DFT results

Be₂CrTe₃ (space group P4₂/mmc) / HSE06 / computed smallest valence-to-conduction band separation at the same k-point: 2.26 eV
CdGa₄ON₄ (space group R3m), spin-unpolarized / r2SCAN / computed smallest valence-to-conduction band separation at the same k-point: 0.72 eV
MgTi₂O₅ (space group Cc) / HSE06 / computed smallest valence-to-conduction band separation at the same k-point: 4.75 eV [measured: MgTi2O5 (alloy, Cmcm): band gap = 3.4 eV]
ReBr₃ (space group R3̄m) / r2SCAN / computed smallest valence-to-conduction band separation at the same k-point: 1.14 eV
TlAlGeSiO₆ (space group I4₁/a) / HSE06 / computed smallest valence-to-conduction band separation at the same k-point: 5.87 eV
RuIr₂ZnGa₂Ge₂ (space group Pnna) / HSE06 / computed smallest valence-to-conduction band separation at the same k-point: 0.10 eV
Mg2Ti3O8 (space group P-1), no spin / PBE0 / computed smallest valence-to-conduction band separation at the same k-point: 5.53 eV / density ρ: 3.82 g/cm³
Ra₂LuNbO₆ (space group Fm3̄m) / PBE0 / computed smallest valence-to-conduction band separation at the same k-point: 5.36 eV / density ρ: 8.96 g/cm³
(NF₃)(CF₄) (space group Cm) / HSE06 / computed smallest valence-to-conduction band separation at the same k-point: 9.42 eV
InAl₄As₅ (space group I4̄m2) / HSE06 / computed smallest valence-to-conduction band separation at the same k-point: 2.04 eV / computed Eg (with SOC): 1.88 eV
LiAgAl2Te4 (space group Pc) / HSE06 / computed smallest valence-to-conduction band separation at the same k-point: 2.75 eV / computed Eg (with SOC): 2.51 eV
Sr₂SnO₄ (space group Pbam) / HSE06 / computed smallest valence-to-conduction band separation at the same k-point: 4.20 eV [measured: Sr2SnO4 (Cmce): optical gap = 4.6 eV (roughly, at an unstated temperature, by optical absorption)]